DFT results

Ru3Ir2Ag (P3m1, trigonal) was studied in MACE-MPA-0 (machine-learned potential), where its compression modulus equals 263 GPa. Within optB88-vdW, Ni2AuZn3 (P4/mmm, tetragonal) is found to have a formation energy per atom of -0.22 eV per atom. When Al0.5In0.5P (alloy, F-43m) is measured, the smallest direct gap is 2.69 eV (film, 5 K). InAlP2 (P3m1, trigonal) was studied in DFT-HSE06, where its calculated Eg equals 2.20 eV. Within DFT-r2SCAN, full-Heusler ScPd2Sn (ε = +3% along [001], all other strain components zero) is found to have a mean distance to the closest neighbouring atom of 2.860 Å, a min. Sn–1NN distance of 2.860 Å and a maximum first-shell bond length around tin of 2.860 Å. When Au (Fm-3m) is measured, the plasma energy is 9 eV (approximate, Drude plasma energy). Within DFT-r2SCAN, Au (Fm-3m, cubic) is found to have an electronic density of states near the Fermi level (within about 0.2 eV) of 0.270 states/eV per atom, an average band velocity magnitude at EF of 14.27 10⁵ m/s, a Drude ħω_p (rms average over x, y and z) of 9.124 eV and a product of resistivity and electron mean free path, averaged over directions of 8.543 10⁻¹⁶ Ω m². zeta-V4C3 was studied in r2SCAN+rVV10 (remark: doubtful: it includes the strain energy of another functional's geometry), where its relative energy E_rel (reference: Cmmm structure) equals -6.30 meV/atom. Within DFT-r2SCAN, Mg3CdO4 (Pmmm, orthorhombic) (-0.75% uniaxial deformation along [100]) is found to have a minimum optical phonon frequency ω_min at the Γ point (imaginary modes negative) of 126.6 cm-1, an average high-frequency dielectric constant of 3.567 and a long-wavelength index of refraction (isotropic average) of 1.889. Rb2NaAgTiTe4 (C222) was studied in DFT (LDA), where its electron effective mass m* equals 0.97 mₑ. Al4Se3S3 (Cm) was studied in r2SCAN+D3(BJ), where its maximum zone-centre vibrational frequency of the computational cell equals 513.5 cm-1 and its ΔE_mix vs. P3m1 Al2Se3 and P3m1 Al2S3 equals 11.76 meV/atom. CuCoPd2As2 (P-4m2, tetragonal) was studied in r2SCAN+rVV10, where its magnetization M equals 0.17 Bohr magnetons per atom. Within DFT-HSE06, ZrMoZn6 (P4/mmm, tetragonal) (remark: without LO-TO splitting) is found to have a highest-frequency Γ mode without LO–TO splitting of 220 cm-1. Within DFT-r2SCAN, BeHg2Se2Te (Imm2, orthorhombic) is found to have an electron effective mass m* of 0.06 mₑ. K2PdH2 (I4/mmm, tetragonal) was studied in DFT-PBEsol (remark: doubtful), where its static k value equals 10.4. MgScAu2Si2 (P-6m2, hexagonal) was studied in DFT-PBEsol (remark: without LO-TO splitting), where its highest-frequency Γ mode without LO–TO splitting equals 341 cm-1. ZrWSe4 (P2/m, monoclinic) was studied in MACE-MPA-0 (machine-learned potential) (remark: doubtful: it includes the strain energy of another functional's geometry), where its formation energy per atom equals -0.78 eV per atom. CsCl-type RhIn (Pm-3m, cubic) (biaxially strained by -3% in the (001) plane) was studied in DFT-r2SCAN, where its electronic density of states near the Fermi level (within about 0.2 eV) equals 0.307 states/eV per atom, its average band velocity magnitude at EF equals 7.312 10⁵ m/s and its half-trace of the in-plane stress tensor (compression negative) equals -1.387 GPa. Within HISS, AlZrSiN (P6_3mc, hexagonal) is found to have a calculated Eg of 0.00 eV. Within DFT (LDA), Te2P2Se (C2/m, monoclinic) is found to have a cell volume per atom of 23.4 Å³ per atom. Ba2HfTaO6 (Fm-3m) was studied in SevenNet-0 (machine-learned potential), where its minimum optical phonon frequency ω_min at the Γ point (imaginary modes negative) equals 94.43 cm-1. TaNb3C2As2 (P3m1) was studied in r2SCAN+SOC, where its cell volume per atom equals 14.3 Å³ per atom. Within DFT-HSE06, NiAu2In (P4/mmm) is found to have a formation energy per atom of 0.01 eV per atom. Within DFT-PBEsol, RbO2Cl (C2/c, monoclinic) is found to have a harmonic mean of the directional hole effective masses of 3.854 mₑ. Within HISS+SOC, In3GaSeS3 (Pm, monoclinic) (biaxially strained by -3% in the (001) plane) is found to have a calculated direct band gap of 2.997 eV. Within DFT-PBEsol, AlB2-type VB2 (P6/mmm) (-1.5% uniaxial strain along [0001]) (remark: without LO-TO splitting) is found to have a highest-frequency Γ mode without LO–TO splitting of 937 cm-1.